AlTa2O6 [Cmmm]
functional: r²SCAN
density: 8.35 g/cm³
energy above competing phases: 41 meV/atom
cohesive energy: 7.12 eV/atom

LiInO2 [I41/amd]
functional: r²SCAN
bulk modulus: 108 GPa

BiTaO4 [Pnna]
functional: r2SCANh
static permittivity: 53.7
measured: BiTaO4 (phase not stated): static permittivity = 43.5 (ceramic, at microwave frequency)

CuGaGeS4 [I-4]
functional: r2SCAN+rVV10
net moment: 0.00 μB/atom

Ca2AlO3Br [P4/nmm]
functional: r²SCAN
calculated band gap: 4.59 eV

KBO2 [R-3c]
functional: evGW0 from r2SCAN
least direct gap by evGW0: 8.16 eV

CrSbO4 [I41md]
functional: r2SCAN+U
shear modulus: 115 GPa
Young's modulus: 294 GPa

Mo2GaC MAX phase [P63/mmc], (10-12) face
functional: r²SCAN
work function: 3.93 eV

BaBS3 [P1]
functional: Meep, on r2SCAN+rVV10 with the gap of HSE06
efficiency of a flat lens's zone at 532 nm: 44.8 %

VF3 [R-3c]
functional: r²SCAN
volume: 12.5 Å³/atom
measured: volume = 12.95 Å³/atom (diffraction)

RbGe3As3 [Pnma]
functional: phonons at Γ and the response to a field (r2SCAN)
static permittivity, as AMSET was given it: 11.4
polar phonon's effective energy: 13 meV

Zn3Se2S [Cc]
functional: r²SCAN
volume: 21.6 Å³/atom

Ge3P4 [I-42m]
functional: HSE06
calculated band gap: 0.56 eV

Ag2MgSiTe4 [I-4], (101) face
functional: r²SCAN
surface energy: 0.30 J/m2

CaInP [P4/nmm]
functional: r2SCAN+rVV10
density: 4.05 g/cm³
energy above competing phases: 45 meV/atom
cohesive energy: 3.68 eV/atom
states at Fermi level: 0.25 per eV per atom

BaRhSn4 [Cmcm], (130) face
functional: r²SCAN
work function: 4.02 eV

Sb2Se [P-3m1]
functional: Meep, on r2SCAN+D4
wire-grid extinction ratio at 193 nm: 6.1 dB
wire-grid transmittance at 193 nm: 21 %

corundum-type In2S3
functional: an independent-particle absorption spectrum (r2SCAN+rVV10, shifted to HSE06's gap)
calculated height of the onset of absorption above the band gap: 0.48 eV
birefringence at 589 nm: 0.067
refractive index at 589 nm: 3.03
measured: In2S3 (γ, P-3m1): refractive index = 2.84 (300 K, Sb-doped)

Tl2HgSiSe4 [I-42m]
functional: DD-RSH-CAM with spin-orbit coupling
calculated band gap: 1.35 eV

CaYZn4 [Immm]
functional: r²SCAN
energy of formation: -0.37 eV/atom

mitrofanovite Pt3Te4 [R-3m]
functional: the Boltzmann equation for a metal (on r2SCAN's electron-phonon coupling, with PBEsol's spin-orbit correction)
mean free path of electrons at 300 K in r2SCAN, with any correction for spin-orbit coupling: 10.1 nm
phonon-limited resistivity at 300 K in r2SCAN, with any correction for spin-orbit coupling: 23.35 μΩ cm
resistivity at 300 K of a square wire 8 nm wide in r2SCAN, with any correction for spin-orbit coupling: 35.6 μΩ cm
Drude lifetime of the electrons at 300 K in r2SCAN, with any correction for spin-orbit coupling: 14.8 fs
ratio of the highest to the lowest resistivity by direction: 3.73
phonon-limited resistivity at 300 K along the best direction: 17.65 μΩ cm

La3GaO [Pm-3m]
functional: r2SCAN+rVV10
density: 6.73 g/cm³
energy above competing phases: -1 meV/atom
cohesive energy: 5.25 eV/atom
states at Fermi level: 0.54 per eV per atom

Ni3RhAl4 [P4/mmm]
functional: G₀W₀@r2SCAN
lifetime of electrons at 2 eV by G0W0: 8.0 fs
inelastic mean free path of electrons at 2 eV by G0W0: 6.5 nm
inelastic mean free path of electrons at 5 eV by G0W0: 2.8 nm
lifetime of holes at 2 eV by G0W0: 6.0 fs
inelastic mean free path of holes at 2 eV by G0W0: 1.1 nm

Ta7Cr6 [R-3m]
functional: r²SCAN
net moment: 0.02 μB/atom

Er2Fe3Al [R-3m], (01-15) surface
functional: r²SCAN
work function: 3.46 eV

LaPd3Se4 [Pm-3n]
functional: r²SCAN
calculated band gap: 0.00 eV

Ra2ZrS4 [I4/mmm]
functional: HSE06
calculated least direct gap: 1.56 eV

Ba2ZnP2 [Ibam]
functional: HSE06
calculated least direct gap: 1.39 eV
calculated band gap with spin-orbit coupling: 1.21 eV

Ba4RhO6 [I4/mmm]
functional: r²SCAN
remark: the magnetic order is undecided
net moment: 0.10 μB/atom

CdGa4As4S [R3m]
functional: r2SCANh
net moment: 0.00 μB/atom

double perovskite Ca2FeOsO6
functional: r²SCAN
net moment: 0.20 μB/atom

ordered Hg0.5Cd0.5S [P3m1], temperature: 300
functional: Boltzmann equation in the hybrid HSE06
mean lattice thermal conductivity at 300 K by the Boltzmann equation in HSE06: 3.29 W/(m K)
lattice thermal conductivity in its worst direction at 300 K by the Boltzmann equation in HSE06: 2.57 W/(m K)
ratio of the best direction's lattice thermal conductivity to the worst's at 300 K by the Boltzmann equation in HSE06: 1.42
mean width of the phonons, as a share of their frequency, at 300 K by the Boltzmann equation in HSE06: 2.90 %
share of the lattice thermal conductivity that is tunnelling between modes at 300 K by the Boltzmann equation in HSE06: 3.00 %